With DFT-r2SCAN, we obtain for monoclinic Pt7Rh16Sc (Cm) a calculated band gap of 0.00 eV. Calculations on orthorhombic CuK2P (Cmcm) with DFT-r2SCAN yield a calculated band gap of 1.32 eV. With DFT-HSE06, we obtain for tetragonal Bi2OS2 (P4/nmm) a calculated band gap of 1.31 eV. In experiments on Bi2OS2 (P4/nmm), the band gap is 0.99 eV (tetragonal layered, CeOBiS2 type, powder, diffuse reflectance). Calculations on cubic Hf3PSe3 (I4_132) with r2SCAN+rVV10 (remark: without spin-orbit coupling) yield a calculated band gap of 0.11 eV. With DFT-r2SCAN, we obtain for ErPtGa (Pnma) (remark: 4f levels left out) a calculated band gap of 0.00 eV. Calculations on orthorhombic VMgCuO4 (Cmcm) with DFT-HSE06 yield a calculated band gap of 2.82 eV. With r2SCAN+rVV10, we obtain for monoclinic Au2HgSiTeS3 (Cm) a calculated band gap of 0.30 eV. With DFT-HSE06, we obtain for PbGeSe2 (Pmc21) a calculated band gap of 0.68 eV. Calculations on BaAlBO4 (Cm) with DFT-r2SCAN yield a calculated band gap of 4.93 eV. With DFT-HSE06, we obtain for monoclinic Mg2TeO5 (C2/c) a calculated band gap of 4.40 eV. With DFT-HSE06, we obtain for orthorhombic HfGe2O6 (Pbcn) a calculated band gap of 5.01 eV. Calculations on orthorhombic SrCsI3 (Cmcm) with DD-RSH-CAM with spin-orbit coupling yield a calculated band gap of 5.95 eV.